* chalcopyrite copper aluminium disulphide, [100] axis strained uniaxially by -1%: SevenNet-l3i5 (machine-learned potential) energy relative to the unstrained cell 0.312 meV/atom, uniaxial stress, positive in tension -0.529 GPa
* Zn$_2$CuRhGd$_2$ in Pnma, orthorhombic: PBE+U formation energy -0.5 eV per atom
* PbCsIF$_2$ in P4/mmm, tetragonal: SevenNet-l3i5 (machine-learned potential) (remark: without LO-TO splitting) highest zone-center phonon frequency 102 cm⁻¹
* GeSb$_2$Se$_2$Te$_2$ in Imm2, orthorhombic: DFT (PBE) formation energy -0.1 eV per atom
* Pb$_2$SSe in R-3m, rhombohedral: MACE-MPA-0 (machine-learned potential) energy relative to the C2/m structure -0.62 meV/atom
* hexagonal close-packed elemental tantalum: revTPSS volume 18 Å³ per atom [measured: Ta (P-421m): volume 18.41 Å³/atom (diffraction)]
* Al$_{16}$Hf$_3$Sr$_3$ in C2/m, monoclinic, ε$_{biax}$ = -3% in the (001) plane: DFT (PBE) longest distance from Al to its first shell of neighbours 3.360 Å, strain normal to the (001) plane 4.419 %
* BaSrZr2O6 in Pmm2: LAK (remark: doubtful: it includes the strain energy of another functional's geometry) formation energy -3.6 eV per atom
* thallium monochloride (TlCl) in Cmcm, orthorhombic: DFT (PBEsol) volume 29 Å³ per atom [measured: TlCl (Pm-3m): volume 29.68 Å³/atom (diffraction)]
* PdNi$_3$ in Pm-3m, cubic, in the unit cell of PdPt$_3$: DFT (PBE) net magnetic moment 0.7 μB per atom [measured: unstrained Ni0.75Pd0.25 (alloy, Fm-3m): saturation moment per atom 0.59 μB]
* magnesium silicon diphosphide (MgSiP$_2$) in Pna2$_1$, orthorhombic: PBE+D3(BJ) formation energy -0.4 eV per atom
* SnGe7S2Se6 in Pm, +1.6% biaxial strain in the (001) plane: rev-vdW-DF2 lattice constant a 4.425 Å, lattice constant b 3.948 Å, lattice constant c 21.98 Å, density 5.038 g/cm³, mean distance to the nearest neighbour 2.552 Å, shortest distance from Sn to its first shell of neighbours 2.686 Å
* HfSiC$_2$ in P6$_3$mc, hexagonal, ε$_{biax}$ = -1.6% in the (0001) plane: DFT (PBEsol) (remark: without LO-TO splitting) highest zone-center phonon frequency 840 cm⁻¹
* CaMgZr2P4 in P4/mmm: DFT (PBEsol) density of states within about 0.2 eV of the Fermi level 0.276 states/eV per atom
* Hg8S3Se3Te2 in P3m1: DFT (PBE) formation energy -0.1 eV per atom
* MoVSi$_4$ in P2, monoclinic: DFT (PBE) net magnetic moment 0.0 μB per atom
* Ru$_2$MoW$_3$ in Amm2, orthorhombic, at a pressure of 4 GPa: DFT (PBEsol) longest distance from Ru to its first shell of neighbours 2.826 Å, change in volume -1.257 %
* GaN in P63/mmc: DFT (PBE) density 6.975 g/cm³, mean distance to the nearest neighbour 2.153 Å, lattice constant a 3.005 Å, lattice constant c 5.097 Å, shortest distance from Ga to another atom 2.153 Å [measured: GaN (wurtzite, P63mc): density 6.1 g/cm³ (300 K)]
* CuPdLa$_4$O$_8$ in C2/m, monoclinic: DFT (PBEsol) (remark: doubtful: it includes the strain energy of another functional's geometry) formation energy -2.6 eV per atom
* rocksalt germanium(II) selenide: PBEsol+SOC (remark: doubtful: the gap is so narrow that the bands may be crossed or inverted) computed smallest direct gap 0.101 eV [measured: GeSe (Pnma): smallest direct gap 1.15 eV (single crystal, room-temperature absorption)]
* ScGaN2 in P4/mmm, on the lattice of ScInN2: PET-OMat-S (machine-learned potential) elastic constant C44 131.7 GPa
* GST-124 (GeSb$_2$Te$_4$) in I-4m2, tetragonal: DFT (PBE) lattice constant a 6.116 Å, lattice constant c 12.12 Å, density 6.053 g/cm³, mean distance to the nearest neighbour 3.027 Å [measured: GeSb2Te4 (stable, layered, R-3m): density 6.467 g/cm³ (calculated from lattice parameters)]
* WCdSr$_2$S$_6$ in I4/m, tetragonal: PET-OMat-S (machine-learned potential) lowest optical phonon at the zone centre (negative if imaginary) -80.86 cm⁻¹
* TiZrSn$_2$O$_6$ in Pmm2, orthorhombic, [001] axis strained uniaxially by +3%: MACE-MPA-0 (machine-learned potential) energy relative to the unstrained cell 1.218 meV/atom, uniaxial stress, positive in tension 0.898 GPa